First-principles data

Sr4PbSe5 (I4/m), neutral Pb-on-Sr antisite (Pb(Sr)), 30-atom simulation cell by HSE => calculated largest gap near E_F 2.702 eV, calculated highest occupied to lowest unoccupied eigenvalue gap 2.702 eV
Heusler TiCu2Al, Ga-for-Ti substitution (Ga(Ti)), 1/8 substitution by OFR2 (remark: doubtful: it includes the strain energy of another functional's geometry) => substitutional energy 1.2 eV
CuWO4 (P21/c) by LDA (remark: not the ground state) => maximum local spin moment 0.001 μ_B [experimental value: CuWO4 (P-1): ordered moment = 0.67 μB (for Cu)]
InAlBP3 (Imm2), (010) surface plane, 3.7 Å thick film by HSE => ionization energy 5.3 eV
hcp Ca (P63/mmc), (0001) surface plane, 12.8 Å thick film by optB86b-vdW (remark: doubtful) => electronic DOS in a window of about ±0.2 eV centered on the Fermi energy 1.479 states/eV per atom
ZrCo2Zn (Fm-3m), neutral Co-on-Zr antisite (Co(Zr)), 32-atom simulation cell by r²SCAN => average outward relaxation of the first-neighbor shell around the defect -0.145 Å, maximum change in position of a host atom 0.145 Å
ordered Cs0.2K0.8H (C2/m), (110) surface plane, 11.5 Å thick film by HSEsol => calculated band-gap energy 3.1 eV
Ti4CuBi2 (I4/mcm) by r²SCAN => electronic DOS in a window of about ±0.4 eV centered on the Fermi energy 1.151 states/eV per atom